Calculated properties

## tetragonal Zr4Cu3 (I4/mmm)
PBEsol results
calculated band gap: 0.00 eV

## orthorhombic InSn (Pmmn)
HISS results
calculated band gap: 0.00 eV
experiment: InSn (phase not stated): band gap 0 eV (a metal, no gap)

## monoclinic Ge5S2Se2Te(010) slab (Cm), 3.9 Å film
HSE06 results
calculated band gap: 1.48 eV

## orthorhombic CdHg3ZnTe5(100) slab (Imm2), 6.8 Å film
HSE06 results
calculated band gap: 1.53 eV

## Bi5Sb7, (010)-oriented slab, about 13 Å thick ({11-20} on the underlying hexagonal axes), with P for the outermost Sb
r2SCAN results
calculated band gap: 0.34 eV

## hexagonal Ni6Ge2Si (P-62m)
HSE12s results
calculated band gap: 0.00 eV

## Pb3SnS4 (P21/m), (010) surface, 6.2 Å film
PBEsol results
calculated band gap: 0.39 eV

## monoclinic BaCaZn(010) slab (C2/m), 8.9 Å film
LDA results
calculated band gap: 0.00 eV

## orthorhombic HfRhSi(100) slab (Pnma), 12.9 Å film
HSE06 results
calculated band gap: 0.00 eV

## CoNi5Cu4 (P4/mmm), (110) surface, 5.2 Å film
HSE06 results
calculated band gap: 0.00 eV

## alpha-anhydrous magnesium chloride
r²SCAN+D3(BJ) results
calculated band gap: 6.48 eV
experiment: band gap 9.2 eV

## orthorhombic La2PtPd2(001) slab (Immm), 4.0 Å film
rev-vdW-DF2 results
calculated band gap: 0.00 eV

## MnFe5 (P1)
HSE06 results
calculated band gap: 0.00 eV

## ScCuIn (P63/mmc), (11-20) surface, 4.5 Å film
HISS results
calculated band gap: 0.00 eV

## orthorhombic V4NiGa(010) slab (Cmmm), 12.4 Å film
LDA results
calculated band gap: 0.00 eV

## tetragonal CaSc4Zn5(101) slab (P4/mmm), 6.6 Å film
HISS results
calculated band gap: 0.00 eV

## tetragonal MgGa2SiN4(100) slab (I-42m), 9.1 Å film
PBEsol results
remark: doubtful: the gap is so narrow that the bands may be crossed or inverted
calculated band gap: 0.11 eV

## monoclinic ordered MoSe1.5Te0.5 (C2/m), two-dimensional crystal, 1 layer
HISS+SOC results
calculated band gap: 1.74 eV
experiment: MoSe1.5Te0.5 (alloy, P63/mmc): optical gap 1.42 eV (1 layer, photoluminescence peak)

## tetragonal HfTiCoIn (P4mm)
r2SCAN results
calculated band gap: 0.00 eV

## rhombohedral CaAg2Ga(11-20) slab (R-3m), 11.3 Å film
HSE06 results
calculated band gap: 0.00 eV

## trigonal Hf10Ga6C (P-31m)
HISS results
calculated band gap: 0.00 eV

## Ti2Sn3S4Se6 (Cm), sheet, 2 layers
r²SCAN-L results
calculated band gap: 0.51 eV

## Nb2V2C3 (C2/m), (001) surface, 10.0 Å film
r²SCAN+SOC results
calculated band gap: 0.00 eV

## hexagonal TiAgIn(11-20) slab (P6_3/mmc), 9.3 Å film
HSE12s results
calculated band gap: 0.00 eV

## Sc3Hf3MnTe2 (P-62m)
HSE06 results
calculated band gap: 0.00 eV

## orthorhombic TiCu4(001) slab (Pnma), 19.2 Å film
HSE06 results
calculated band gap: 0.00 eV

## orthorhombic CrSeI (Pmmn)
LDA results
calculated band gap: 0.00 eV

## monoclinic Au2Ag7Ga2(110) slab (C2/m), 4.6 Å film
PBEsol results
calculated band gap: 0.00 eV

## tetragonal K2PtH4(100) slab (P4_2/mnm), 8.3 Å film
r2SCAN results
calculated band gap: 3.36 eV

## monoclinic TiInAl2N4 (Pm)
HSE06 results
calculated band gap: 0.00 eV

## tetragonal HfTi3Ir2Al16 (I4mm)
TM results
calculated band gap: 0.00 eV

## rhombohedral Mg3Ga(10-11) slab (R-3m), 10.4 Å film
HSE06 results
calculated band gap: 0.00 eV